DFT results

- SrZnGa (space group P63/mmc): PET-OMat-S (machine-learned potential) (remark: doubtful: it relaxed to a cell whose proportions differ from the given one's by over 8%) elastic modulus C44 24.46 GPa, Hill-averaged Poisson ratio 0.266, polycrystalline longitudinal elastic wave velocity v_l 3.541 km s⁻¹, transverse acoustic velocity v_T in polycrystalline form 2.001 km s⁻¹, Debye temperature from elastic constants 226.2 K
- CuInSe2 (space group I-42m): HSE06 elastic modulus C44 2.37 GPa, Hill-averaged Poisson ratio 0.340; vs experiment: CuInSe2 (I-42d): Poisson's ratio = 0.35 (polycrystal, 295 K, from pulse-echo speeds of sound)
- Ta3NbC2N2 (space group P-6m2): PET-OMat-S (machine-learned potential) elastic modulus C44 134.9 GPa, Hill-averaged Poisson ratio 0.265, polycrystalline longitudinal elastic wave velocity v_l 6.420 km s⁻¹, transverse acoustic velocity v_T in polycrystalline form 3.632 km s⁻¹, Debye temperature from elastic constants 536.2 K
- SrMn2F6 (space group P-31m): PET-OMat-S (machine-learned potential) elastic modulus C44 33.56 GPa, Hill-averaged Poisson ratio 0.327, polycrystalline longitudinal elastic wave velocity v_l 5.019 km s⁻¹, transverse acoustic velocity v_T in polycrystalline form 2.542 km s⁻¹, Debye temperature from elastic constants 337.5 K
- Co2NiGa3 (space group P4/mmm): PET-OMat-S (machine-learned potential) elastic modulus C44 94.28 GPa, Hill-averaged Poisson ratio 0.350, polycrystalline longitudinal elastic wave velocity v_l 5.176 km s⁻¹, transverse acoustic velocity v_T in polycrystalline form 2.484 km s⁻¹, Debye temperature from elastic constants 362.0 K
- ordered Ba0.5Sr0.5O (space group P4/mmm): SG4 elastic modulus C44 41.55 GPa, Hill-averaged Poisson ratio 0.269, polycrystalline longitudinal elastic wave velocity v_l 5.027 km s⁻¹, transverse acoustic velocity v_T in polycrystalline form 2.826 km s⁻¹, Debye temperature from elastic constants 351.1 K
- Y5InTe4 (space group I4/m): PET-OMAD-S (machine-learned potential) elastic modulus C44 15.42 GPa, Hill-averaged Poisson ratio 0.290, polycrystalline longitudinal elastic wave velocity v_l 3.897 km s⁻¹, transverse acoustic velocity v_T in polycrystalline form 2.119 km s⁻¹, Debye temperature from elastic constants 231.3 K
- FeCoPtNi (space group R3m): EAM (force field) (remark: doubtful: the cell is unstable against strain in DFT) elastic modulus C44 45.05 GPa, Hill-averaged Poisson ratio 0.369, polycrystalline longitudinal elastic wave velocity v_l 4.327 km s⁻¹, transverse acoustic velocity v_T in polycrystalline form 1.970 km s⁻¹, Debye temperature from elastic constants 289.3 K
- AgBS2 (space group I-42d): r2SCAN elastic modulus C44 17.14 GPa, Hill-averaged Poisson ratio 0.385, polycrystalline longitudinal elastic wave velocity v_l 5.302 km s⁻¹, transverse acoustic velocity v_T in polycrystalline form 2.297 km s⁻¹, Debye temperature from elastic constants 305.9 K
- Mg3Au2In (space group P4/mmm): PET-MAD-S 1.6 (machine-learned potential) elastic modulus C44 27.46 GPa, Hill-averaged Poisson ratio 0.368, polycrystalline longitudinal elastic wave velocity v_l 3.241 km s⁻¹, transverse acoustic velocity v_T in polycrystalline form 1.482 km s⁻¹, Debye temperature from elastic constants 185.6 K
- Li2SrO2 (space group P-3m1): PBEsol elastic modulus C44 63.48 GPa, Hill-averaged Poisson ratio 0.238, polycrystalline longitudinal elastic wave velocity v_l 6.448 km s⁻¹, transverse acoustic velocity v_T in polycrystalline form 3.783 km s⁻¹, Debye temperature from elastic constants 547.3 K
- Pt2SnBi (space group P-6m2): SevenNet-l3i5 (machine-learned potential) elastic modulus C44 28.13 GPa, Hill-averaged Poisson ratio 0.394, polycrystalline longitudinal elastic wave velocity v_l 3.359 km s⁻¹, transverse acoustic velocity v_T in polycrystalline form 1.403 km s⁻¹, Debye temperature from elastic constants 167.4 K
- Hf2WCr3 (space group R-3m): MACE-MPA-0 (machine-learned potential) elastic modulus C44 78.43 GPa, Hill-averaged Poisson ratio 0.337
- SrZnIn2Sn (space group I4mm): PET-OMat-S (machine-learned potential) elastic modulus C44 13.48 GPa, Hill-averaged Poisson ratio 0.366, polycrystalline longitudinal elastic wave velocity v_l 2.943 km s⁻¹, transverse acoustic velocity v_T in polycrystalline form 1.354 km s⁻¹, Debye temperature from elastic constants 150.3 K
- Fe4Co3Ni9 (space group P-4m2): EAM (force field) elastic modulus C44 112.0 GPa, Hill-averaged Poisson ratio 0.321
- Zr4NbN4 (space group I4/m): PET-MAD-S 1.6 (machine-learned potential) elastic modulus C44 101.1 GPa, Hill-averaged Poisson ratio 0.258, polycrystalline longitudinal elastic wave velocity v_l 7.120 km s⁻¹, transverse acoustic velocity v_T in polycrystalline form 4.066 km s⁻¹, Debye temperature from elastic constants 571.0 K
- KCoCl3 (space group P63/mmc): PBEsol elastic modulus C44 -1.73 GPa, largest single-site spin moment (m_max) 2.449 μB
- AgCd2BSe4 (space group I-4): PET-MAD-S 1.6 (machine-learned potential) elastic modulus C44 26.59 GPa, highest Gamma-point phonon wavenumber of the calculated cell 519.5 1/cm, Hill-averaged Poisson ratio 0.343, polycrystalline longitudinal elastic wave velocity v_l 3.921 km s⁻¹, transverse acoustic velocity v_T in polycrystalline form 1.919 km s⁻¹, Debye temperature from elastic constants 223.1 K
- HfP2O6F2 (space group P-3m1): SevenNet-l3i5+D3(BJ) (machine-learned potential) elastic modulus C44 22.14 GPa, Hill-averaged Poisson ratio 0.191
- TiPdSi (space group P-62m): PET-MAD-S 1.6 (machine-learned potential) elastic modulus C44 97.87 GPa, Hill-averaged Poisson ratio 0.289, polycrystalline longitudinal elastic wave velocity v_l 6.398 km s⁻¹, transverse acoustic velocity v_T in polycrystalline form 3.483 km s⁻¹, Debye temperature from elastic constants 471.9 K
- Cs3K2AuAs2 (space group R-3m): PET-MAD-S 1.6 (machine-learned potential) elastic modulus C44 6.21 GPa, Hill-averaged Poisson ratio 0.280, polycrystalline longitudinal elastic wave velocity v_l 2.607 km s⁻¹, transverse acoustic velocity v_T in polycrystalline form 1.442 km s⁻¹, Debye temperature from elastic constants 144.6 K
- NiAgBi2 (space group P-3m1): PET-OMat-S (machine-learned potential) elastic modulus C44 29.89 GPa, Hill-averaged Poisson ratio 0.334, polycrystalline longitudinal elastic wave velocity v_l 3.030 km s⁻¹, transverse acoustic velocity v_T in polycrystalline form 1.513 km s⁻¹, Debye temperature from elastic constants 177.2 K
- Ru2ZnAl3 (space group P4/mmm): PET-MAD-S 1.6 (machine-learned potential) elastic modulus C44 109.1 GPa, Hill-averaged Poisson ratio 0.238, polycrystalline longitudinal elastic wave velocity v_l 6.332 km s⁻¹, transverse acoustic velocity v_T in polycrystalline form 3.712 km s⁻¹, Debye temperature from elastic constants 513.1 K
- Ti6In2O (space group P-3m1): MACE-MPA-0 (machine-learned potential) (remark: doubtful: the cell is unstable against strain in DFT) elastic modulus C44 61.07 GPa, Hill-averaged Poisson ratio 0.299, polycrystalline longitudinal elastic wave velocity v_l 5.779 km s⁻¹, transverse acoustic velocity v_T in polycrystalline form 3.092 km s⁻¹, Debye temperature from elastic constants 405.0 K
- CaVGe3 (space group P63/mmc): PET-OMAD-S (machine-learned potential) elastic modulus C44 38.63 GPa, Hill-averaged Poisson ratio 0.304, polycrystalline longitudinal elastic wave velocity v_l 5.155 km s⁻¹, transverse acoustic velocity v_T in polycrystalline form 2.736 km s⁻¹, Debye temperature from elastic constants 346.4 K
- VRuAg2 (space group P4/nmm): PET-OMAD-S (machine-learned potential) elastic modulus C44 67.96 GPa, Hill-averaged Poisson ratio 0.322, polycrystalline longitudinal elastic wave velocity v_l 4.684 km s⁻¹, transverse acoustic velocity v_T in polycrystalline form 2.403 km s⁻¹, Debye temperature from elastic constants 324.4 K
- MnFe3 (space group I4/mmm): PET-OMat-S (machine-learned potential) elastic modulus C44 128.1 GPa, Hill-averaged Poisson ratio 0.102, polycrystalline longitudinal elastic wave velocity v_l 4.072 km s⁻¹, transverse acoustic velocity v_T in polycrystalline form 2.712 km s⁻¹, Debye temperature from elastic constants 394.1 K
- Ti6RhCu (space group I4/mmm): PET-MAD-S 1.6 (machine-learned potential) elastic modulus C44 83.44 GPa, Hill-averaged Poisson ratio 0.320, polycrystalline longitudinal elastic wave velocity v_l 5.563 km s⁻¹, transverse acoustic velocity v_T in polycrystalline form 2.862 km s⁻¹, Debye temperature from elastic constants 380.3 K
- LuCuO2 (space group R-3m): MACE-MPA-0 (machine-learned potential) elastic modulus C44 21.40 GPa, Hill-averaged Poisson ratio 0.352
- Na3NbSe4 (space group I-43m): PBEsol elastic modulus C44 0.33 GPa, Hill-averaged Poisson ratio 0.432
- AgIn2AsSe2 (space group I-4m2): PBEsol elastic modulus C44 22.55 GPa, Hill-averaged Poisson ratio 0.356, polycrystalline longitudinal elastic wave velocity v_l 3.685 km s⁻¹, transverse acoustic velocity v_T in polycrystalline form 1.744 km s⁻¹, Debye temperature from elastic constants 193.1 K
- wurtzite HgSe: PET-OMAD-S+D3(BJ) (machine-learned potential) elastic modulus C44 9.62 GPa, Hill-averaged Poisson ratio 0.410, polycrystalline longitudinal elastic wave velocity v_l 2.882 km s⁻¹, transverse acoustic velocity v_T in polycrystalline form 1.123 km s⁻¹, Debye temperature from elastic constants 125.0 K; vs experiment: HgSe (F-43m): Poisson's ratio = 0.361 (isotropic average of measured elastic constants), Debye temperature = 151 K